Task: estimate the r2SCAN meta-GGA result for Au2Lu in P6/mmm.
Answer: unit-cell parameter a 4.658 angstrom, c lattice constant 3.275 angstrom, mass per unit volume 15.35 g/cm³, nearest-neighbor distance averaged over all atoms 2.843 angstrom, shortest Au–neighbor distance in the first coordination shell 2.689 angstrom and first-shell Au bond distance (max.) 2.689 angstrom

Task: estimate the DFT (PBEsol) result for Mn5Co6Ge in Immm (+2% uniaxial strain along [001], other dimensions held).
Answer: nearest-neighbor distance averaged over all atoms 2.435 angstrom, shortest Co–neighbor distance in the first coordination shell 2.430 angstrom and first-shell Co bond distance (max.) 2.489 angstrom

Task: estimate the rev-vdW-DF2 result for TaHf2Se3Te3 in P3m1.
Answer: volume per atom 26 Å³/atom

Q: What does r2SCAN meta-GGA give for Zr3In2 in R-3m?
A: The mass per unit volume is 7.435 g/cm³, the nearest-neighbor distance averaged over all atoms is 2.981 angstrom, the unit-cell parameter a is 5.009 angstrom, the c lattice constant is 15.52 angstrom and the mean first-shell distance ⟨R⟩ for the Zr site is 3.245 angstrom.

Q: What does DFT (PBEsol) give for In2Ca in P63/mmc (+1.5% biaxial strain parallel to (11-20))?
A: The computed E_gap is 0.0 eV.

Task: estimate the TASK result for LiNaAl2Se4 in Fmm2.
Answer: computed E_gap 3.8 eV

Q: What does HSE06 hybrid DFT give for Pb2H3Cl in P-3m1?
A: The computed E_gap is 0.4 eV.

Q: What does SevenNet-l3i5 (machine-learned potential) give for TiMo5Ir2 in P-4m2?
A: The volume per atom is 16 Å³/atom.

Q: What does TM give for Cs3SF in Pm-3m?
A: The computed direct gap Eg,dir is 2.301 eV.

Task: estimate the DFT (PBEsol) result for Zr3NiLiCuAl3 in P-62c (at 6 GPa).
Answer: volume per atom 16 Å³/atom

Q: What does r2SCAN meta-GGA give for TiTeSe4O12 in P-1?
A: The volume per atom is 15 Å³/atom.

Q: What does r2SCAN meta-GGA give for MgCdSSe in R3m (-0.75% uniaxial strain along [0001])?
A: The E_strained − E_unstrained is 0.304 meV/atom and the uniaxial stress (tension positive) is -0.504 GPa.

Q: What does HSE06 hybrid DFT give for L12 Pt3Ti in Pm-3m (under uniaxial strain of +1% in the [001] direction, other dimensions fixed) (remark: doubtful)?
A: The DOS within ~0.2 eV of EF is 0.219 states/eV per atom and the average electron speed at the Fermi level is 3.538 10⁵ m/s.

Task: estimate the GAM result for Ga2ZnCo9 in P4/mmm.
Answer: net spin moment 1.2 μ_B/atom

Q: What does SevenNet-l3i5 (machine-learned potential) give for ZrSc2Hg in P4/mmm (remark: without LO-TO splitting)?
A: The ω_max(Γ) is 171 cm^-1.

Task: estimate the DFT (PBEsol) result for UPS in P4/nmm.
Answer: net spin moment 0.7 μ_B/atom
Experiment gives it a saturation moment per atom of 0.3433 μB (single crystal, 20 K, vibrating-sample magnetometry).

Q: What does DFT (PBEsol) give for CaNbVO6 in Cm?
A: The onset of the high-absorption region (α ≥ 10/μm) is 2.760 eV, the refractive index n (λ = 589 nm) is 2.622, the extinction coefficient κ (λ = 589 nm) is 0.000 and the refractive index n (λ = 193 nm) is 1.897.

Task: estimate the MACE-MPA-0 (machine-learned potential) result for AlCo3Mn2 in P-3m1.
Answer: isotropic shear modulus μ (Hill approximation) 103.1 GPa, isotropic Young's modulus in the Voigt–Reuss–Hill (VRH) scheme 258.4 GPa, C11 343.2 GPa, C12 107.1 GPa, C13 77.96 GPa and C33 357.3 GPa

Q: What does rVV10 give for NpH2 in Fm-3m (+1.6% biaxial strain in the (001) plane) (remark: not the ground state)?
A: The DOS within ~0.2 eV of EF is 1.279 states/eV per atom, the average electron speed at the Fermi level is 1.398 10⁵ m/s, the spin polarization ratio near the Fermi energy is 70.69 %, the maximum local spin moment is 3.094 Bohr magnetons, the E_strained − E_unstrained is 1.621 meV/atom and the average in-plane stress (tensile positive) is 1.231 GPa.

Task: estimate the PET-OMat-S (machine-learned potential) result for MgZnSSe in P63mc.
Answer: ΔHf -1.1 eV atom⁻¹

Q: What does HSE06 hybrid DFT give for Al4ZrGeS10 in Amm2 (+1% biaxial strain in the (100) plane, other dimensions held)?
A: The computed E_gap is 1.4 eV.

Task: estimate the HLE17 result for orthorhombic AgCNS in Pnnm.
Answer: onset of the high-absorption region (α ≥ 10/μm) 4.493 eV, reflectance R at λ = 589 nm 10.30 %, refractive index n (λ = 589 nm) 1.945, extinction coefficient κ (λ = 589 nm) 0.000, refractive index n (λ = 193 nm) 1.510 and extinction coefficient κ (λ = 193 nm) 1.020

Q: What does DFT (PBEsol) give for Sn2Mn3 in Pnma (+1.8% [100]/[010] shear strain)?
A: The DOS within ~0.4 eV of EF is 0.934 states/eV per atom, the spin polarization ratio near the Fermi energy is -7.66 %, the maximum local spin moment is 2.433 Bohr magnetons, the E_strained − E_unstrained is 1.045 meV/atom and the tangential stress is 1.195 GPa.
Measurements on unstrained Sn2Mn3 (Pnma) find an ordered moment of 2.3 μB (powder, for Mn, neutron diffraction at low temperature).

Q: What does DFT (PBEsol) give for InFe6Ge in P4/mmm?
A: The unit-cell parameter a is 3.692 angstrom, the c lattice constant is 7.252 angstrom, the mass per unit volume is 8.777 g/cm³, the nearest-neighbor distance averaged over all atoms is 2.545 angstrom, the shortest Fe–neighbor distance in the first coordination shell is 2.523 angstrom and the first-shell Fe bond distance (max.) is 2.654 angstrom.

Task: estimate the HISS result for Ni4VNb in Pmmn.
Answer: DOS within ~0.4 eV of EF 0.492 states/eV per atom

Task: estimate the rev-vdW-DF2 result for Cd4GeSiO8 in P2/m (ε_biax = +2.4% in the (010) plane, all other strains zero) (remark: doubtful).
Answer: directionally averaged hole effective mass (harmonic mean) 4.149 m0

Q: What does HSE06 hybrid DFT give for Bi2Ba5OTe in P4/mmm?
A: The mass per unit volume is 5.860 g/cm³, the nearest-neighbor distance averaged over all atoms is 3.170 angstrom, the unit-cell parameter a is 5.238 angstrom, the c lattice constant is 12.89 angstrom and the ⟨d⟩ from the Bi site to its 9 NNs is 3.734 angstrom.

Q: What does DFT (PBEsol) give for Rb3TaSeTe3 in R3m?
A: The C44 is 5.27 GPa.

Q: What does SevenNet-l3i5 (machine-learned potential) give for PtFe2Cr in I-4m2 (remark: without LO-TO splitting)?
A: The ω_max(Γ) is 251 cm^-1.

Q: What does r2SCAN meta-GGA give for MnVBaP2 in F222 (remark: not the ground state; doubtful: the cell isn't fully relaxed)?
A: The DOS within ~0.4 eV of EF is 0.359 states/eV per atom, the spin polarization ratio near the Fermi energy is -63.42 %, the maximum local spin moment is 3.650 Bohr magnetons and the energy relative to the I-4m2 ordering is 30.22 meV/atom.

Q: What does AM05 give for CdNa2GeS4 in I-42m?
A: The effective mass of electrons is 0.26 m0.

Q: What does DFT (PBEsol) give for TiAlLaO5 in C2/c (ε_biax = +3% in the (001) plane, all other strains zero) (remark: doubtful)?
A: The effective mass of electrons is 6.15 m0.